DFT results

crystal, space group, experiment, functional, result
Ca3CoC3N3, P63/m, -, r²SCAN, phonon frequency with the largest IR intensity 1720 cm-1; band strength A of the most intense infrared absorption 8312 km/mol per formula unit; summed intensity of all IR-active modes per unit volume 79.43 km/mol per Å³; fraction of the total IR intensity in the strongest line 69 %; highest Γ-point phonon frequency without LO–TO splitting 1799 cm-1
Ga2Ca4As2S3, R-3m, -, GGA-PBEsol, phonon frequency with the largest IR intensity 230 cm-1; band strength A of the most intense infrared absorption 2100 km/mol per formula unit; summed intensity of all IR-active modes per unit volume 19.66 km/mol per Å³; fraction of the total IR intensity in the strongest line 43 %; highest Γ-point phonon frequency without LO–TO splitting 323 cm-1
KNbO3, Pnma, "KNbO3 (orthorhombic perovskite, Amm2): highest zone-centre phonon = 602 cm⁻¹ (ceramic, 300 K, Raman scattering)", r²SCAN, phonon frequency with the largest IR intensity 196 cm-1; band strength A of the most intense infrared absorption 2093 km/mol per formula unit; summed intensity of all IR-active modes per unit volume 149.16 km/mol per Å³; fraction of the total IR intensity in the strongest line 22 %; highest Γ-point phonon frequency without LO–TO splitting 902 cm-1
Sr2GaTaO6, I4/m, -, GGA-PBEsol, phonon frequency with the largest IR intensity 232 cm-1; band strength A of the most intense infrared absorption 2939 km/mol per formula unit; summed intensity of all IR-active modes per unit volume 85.72 km/mol per Å³; fraction of the total IR intensity in the strongest line 28 %; highest Γ-point phonon frequency without LO–TO splitting 835 cm-1
AlO2H, R3m, "AlO2H (boehmite, orthorhombic, Cmc21): highest zone-centre phonon = 3290 cm⁻¹ (powder, 300 K, FTIR)", r2SCAN+rVV10, phonon frequency with the largest IR intensity 2430 cm-1; band strength A of the most intense infrared absorption 4159 km/mol per formula unit; summed intensity of all IR-active modes per unit volume 211.77 km/mol per Å³; fraction of the total IR intensity in the strongest line 63 %; highest Γ-point phonon frequency without LO–TO splitting 2430 cm-1
Na5Ir2HF12, C2, -, GGA-PBEsol, phonon frequency with the largest IR intensity 1199 cm-1; band strength A of the most intense infrared absorption 3611 km/mol per formula unit; summed intensity of all IR-active modes per unit volume 35.90 km/mol per Å³; fraction of the total IR intensity in the strongest line 38 %; highest Γ-point phonon frequency without LO–TO splitting 1445 cm-1
Ti2K2O5, C2/m, -, r2SCAN+rVV10, phonon frequency with the largest IR intensity 478 cm-1; band strength A of the most intense infrared absorption 2257 km/mol per formula unit; summed intensity of all IR-active modes per unit volume 60.82 km/mol per Å³; highest Γ-point phonon frequency without LO–TO splitting 910 cm-1